* Mo4N3 in Imm2: DFT (r2SCAN) modulus of rigidity 185 GPa, Young's modulus 473 GPa
* Ta3AlC in Cmcm, (010) surface: DFT (r2SCAN) work function φ 4.32 eV
* C in Fd-3m: DFT (r2SCAN) bulk modulus B 451 GPa [experimental value: bulk modulus 442 GPa (diamond, ultrasonic measurement)]
* Mn$_2$Fe$_3$Ga$_3$ in Pmmm: PBEsol+DMFT at 600 K with a fixed double counting, paramagnetic DMFT-calculated electronic gap of the paramagnet 0.0 eV, max. local √⟨m_z²⟩ (DMFT) 3.16 μ_B, max. long-lived local moment m$_z$ (DMFT, PM phase) 2.81 μ_B
* CuAuSn(114) in I4/mmm: DFT (PBEsol) surface energy σ 0.96 J/m²
* PdPt$_3$ in I4/mmm: DFT (r2SCAN) calculated density 18.90 g/cc, formation energy with respect to competing phases 0 meV atom⁻¹, cohesive energy (E$_{coh}$) 5.31 eV/atom, electronic density of states at the Fermi level N(E$_F$) 1.41 per eV per atom
* PbGa$_2$Br$_4$ in Cmmm: r²SCAN+rVV10 calculated density 4.74 g/cc, formation energy with respect to competing phases 124 meV atom⁻¹, cohesive energy (E$_{coh}$) 2.85 eV/atom
* Ta$_2$Cr$_3$B$_4$ in P2$_1$/c: DFT (r2SCAN) cell volume per atom 9.9 A^3/atom